First-principles data

Compound; Space group; experiment; Method; Result
Al2O3; Cmc21; -; r2SCAN; "average Bader charge of Al 2.57 e; average Bader charge of O -1.72 e"
RbSr2CoO4; Cmcm; -; r2SCAN+U; volume 17.4 Å^3/atom
Cu3Mn4O12; Im-3; -; r2SCAN+U; magnetization M 0.04 μ_B/atom
CuInHfSe3; Cmcm; -; r2SCAN; "average Bader charge of Cu 0.32 e; average Bader charge of In 0.71 e; average Bader charge of Hf 2.06 e; average Bader charge of Se -1.03 e"
La3Co2In3; P-62m; -; r2SCAN; magnetization M 0.00 μ_B/atom
Sc2PdAl3; P63/mmc; -; r2SCAN; "L* (CIELAB colour) 78; CIELAB a* -3; b* 8; chroma in the CIE L*a*b* colour space 9"
La2Au4AlSi3; P-4m2; -; r2SCAN; "absorption cross section per particle volume (C_abs/V) for a small sphere immersed in water, 400 to 700 nm 14 μm²/μm³; absorption cross section per particle volume (C_abs/V) for a small sphere immersed in water, 700 to 1350 nm 7.8 μm²/μm³"
Eu3AuO6; P-1; -; r2SCAN; "E_hull 0.0 meV per atom; cohesion energy 5.17 eV per atom; volumetric mass density 8.72 g cm⁻³; energy of formation including the spin-orbit interaction -2.501 eV per atom"
C6H11NO2; P-1; volume 8.07 Å³/atom (293 K, diffraction); r2SCAN+rVV10; volume 7.5 Å^3/atom
C11H8O3; C2/c; -; r2SCAN; r²SCAN energy gap without spin-orbit interaction 2.17 eV
Rb3Zn2PdF9; P-3m1; -; r2SCAN; "E_hull 9 meV per atom; cohesion energy 3.73 eV per atom; volumetric mass density 5.06 g cm⁻³"
Tl4N2Br5; C2/m; -; r2SCAN+rVV10; "partial DOS of Tl 6s states at E_F per eV and Tl atom 0.28; partial DOS of Tl 6p states at E_F per eV and Tl atom 0.022; partial DOS of N 2p states at E_F per eV and N atom 0.005; partial DOS of Br 4p states at E_F per eV and Br atom 0.39"
hexagonal MnFeP; P-62m; -; r2SCAN; B_0 189 GPa
NaPb2CrCl8; P2/m; -; HSE06; computed band gap 2.98 eV
Pd2As; Cmc21; -; r2SCAN; "number of electrons in occupied 4d states per Pd atom 9.2; palladium 4d band centre (filled states only, Fermi level at zero) -3.16 eV; number of electrons in occupied 4s states per As atom 1.7; arsenic 4s band centre (filled states only, Fermi level at zero) -11.76 eV; number of electrons in occupied 4p states per As atom 3.4; arsenic 4p band centre (filled states only, Fermi level at zero) -4.60 eV"
Mg16InAl12; I-43m; -; r2SCAN; "absorption cross section per particle volume (C_abs/V) for a small sphere immersed in water, 400 to 700 nm 4.7 μm²/μm³; absorption cross section per particle volume (C_abs/V) for a small sphere immersed in water, 700 to 1350 nm 1.4 μm²/μm³"